First-principles data

When ZrVC (C2/m, #12) is calculated with PET-OMAD-S (machine-learned potential), the volume is 13.6 Å³ per atom.
When MnIrCo4 (F-43m, #216) is calculated with vdW-DF-cx, the magnetic moment is 1.85 μB per atom.
When SrPb2O2Cl2 (C2/m, #12) is calculated with r2SCAN+rVV10, the formation energy is -1.96 eV per atom.
We ran PBEsol on Sc3Zn2Ga (P-3m1, #164) (ε_biax = +1.6% in the (0001) plane) and found that its volume is 18.5 Å³ per atom.
When Cs2TlCl3 (Immm, #71) (ε_biax = -0.75% in the (001) plane) is calculated with HSE06, the lattice constant a is 4.799 Å, the lattice constant b is 6.837 Å, the lattice constant c is 14.66 Å, the density is 3.981 g/cm³, the mean distance to the nearest neighbour is 3.359 Å and the shortest distance from Cs to its first shell of neighbours is 3.424 Å.
When zircon-type lutetium phosphate is calculated with PET-MAD-S 1.6+D3(BJ) (machine-learned potential), the mean lattice thermal conductivity at 300 K is 13.08 W/(m K), the lattice thermal conductivity across the c axis at 300 K is 11.30 W/(m K), the lattice thermal conductivity along the c axis at 300 K is 16.64 W/(m K) and the mean lattice thermal conductivity at 300 K with a single isotope of each element is 13.10 W/(m K). Experimentally, it has a thermal conductivity of 11.97 W/(m K) (polycrystal, 98% dense, 293 K, from thermal diffusivity and specific heat).
When ZnInGaTe2Se2 (C2, #5) is calculated with PBEsol, the calculated band gap is 0.64 eV.
We ran mBJ on Mg3Cd3Se5Te (P3m1, #156) (uniaxial [0001] strain of -0.8%) and found that its calculated smallest direct gap is 1.711 eV.
We ran PET-MAD-S 1.6 (machine-learned potential) on Ir5Pt (Cmmm) and found that its formation energy is 0.04 eV per atom.
When Pd5GaP (P4/mmm, #123) is calculated with SevenNet-0 (machine-learned potential), the formation energy is -0.56 eV per atom.
We ran PET-OMat-S+D3(BJ) (machine-learned potential) on SrRuHgH6 (R3m, #160) and found that its formation energy is -0.22 eV per atom.
We ran r2SCAN on ordered Na0.8Li0.2I (R-3m, #166) and found that its lattice constant a is 4.501 Å, its lattice constant c is 55.44 Å, its density is 3.757 g/cm³ and its mean distance to the nearest neighbour is 3.175 Å.